[DFT (PBEsol)] NiZrSi3 (space group Cmmm, no. 65): lowest optical phonon at the zone centre (negative if imaginary) = 83.08 cm⁻¹
[SevenNet-l3i5 (machine-learned potential)] PdPt2Ta (space group Pmmn, no. 59): lowest optical phonon at the zone centre (negative if imaginary) = 63.58 cm⁻¹
[DFT-LDA] In2MoO6 (space group I-42m): shear modulus (Hill average) = 45.99 GPa, Young's modulus (Hill average) = 125.8 GPa, elastic constant C11 = 192.4 GPa, elastic constant C12 = 152.6 GPa, elastic constant C13 = 123.4 GPa
[mBEEF] RhCo3Ni2Ga6 (space group I4/mmm) (remark: doubtful: it includes the strain energy of another functional's geometry): energy of formation = -0.46 eV/atom
[optB88-vdW] C2H6IAs (space group Pbca, no. 61): hole mass (harmonic mean over directions) = 3.401 m_e
[PET-MAD-S 1.6 (machine-learned potential)] MgZnSSe (space group R3m) (remark: without LO-TO splitting): top optical phonon = 346 cm-1
[MACE-MPA-0 (machine-learned potential)] AlIn5P3Sb3 (space group Amm2, no. 38) (remark: without LO-TO splitting): top optical phonon = 276 cm-1
[optB88-vdW] Ni3Ti3Ge2Si (space group Imm2, no. 44) (remark: doubtful: it includes the strain energy of another functional's geometry): energy of formation = -0.71 eV/atom
[DFT (PBEsol)] Y5PAs4 (space group Immm, no. 71), biaxially strained by +2.4% in the (001) plane, cell otherwise fixed: calculated band gap = 0.00 eV
[SevenNet-0 (machine-learned potential)] InSeO3Cl (space group P2_1/m, no. 11) (remark: without LO-TO splitting): top optical phonon = 776 cm-1
[SevenNet-l3i5 (machine-learned potential)] hexagonal Al4SiC4, under uniaxial strain of -1% in the [0001] direction: volume = 11.4 Å³/atom; vs expt.: unstrained Al4SiC4 (P63mc): volume 11.20 Å³/atom (298 K, diffraction)
[GAM] CuCsBr2I (space group I4/mmm, no. 139) (remark: without LO-TO splitting): top optical phonon = 239 cm-1
[r2SCAN meta-GGA] InV3 (space group P4/mmm, no. 123), using the Nb3In cell parameters: bulk modulus = 35 GPa
[DFT (PBEsol)] uranium boron carbide (space group Cmcm, no. 63), (001)-plane biaxial strain: +1.6%: volume = 11.7 Å³/atom
[DFT (PBEsol)] Bi2GaIn (space group Fdd2, no. 43): volume = 34.5 Å³/atom
[vdW-DF-C09] Pt2NbHfS8 (space group P2/m, no. 10): density of states within about 0.4 eV of the Fermi level = 0.381 states/eV per atom
[PET-OMAD-S (machine-learned potential)] Cu4IrTa (space group F-43m, no. 216) (remark: without LO-TO splitting): top optical phonon = 406 cm-1
[DFT (PBEsol)] CsErCdTe3 (space group Cmcm), -0.75% uniaxial strain along [001]: longest distance from Cd to its first shell of neighbours = 2.839 Å, mean transverse strain = 0.176 %
[HSEsol] W3Te4 (space group P6_3/m, no. 176): volume = 23.1 Å³/atom
[DFT-LDA] SnPt (space group Pm-3m, no. 221) (remark: doubtful: it includes the strain energy of another functional's geometry): energy of formation = -0.21 eV/atom; vs expt.: SnPt (P63/mmc): formation enthalpy -117 kJ/mol (give or take 0.022, at 298 K, by direct calorimetry)
[optB88-vdW] MoMg2O5 (space group Cmcm, no. 63), at 5 gigapascals: calculated smallest direct gap = 2.097 eV
[rev-vdW-DF2] MoTiSe2Te2 (space group P3m1, no. 156): volume = 23.6 Å³/atom
[DFT (PBEsol)] PtFe2 (space group C2/m, no. 12), at 3 gigapascals: lattice constant a = 8.924 Å, lattice constant b = 2.756 Å, lattice constant c = 6.592 Å, density = 13.45 g/cm³, mean distance to the nearest neighbour = 2.481 Å, shortest distance from Fe to its first shell of neighbours = 2.420 Å
[HSE06 hybrid DFT] PtNi3La4O10 (space group P-1, no. 2): net moment = 0.22 μB/atom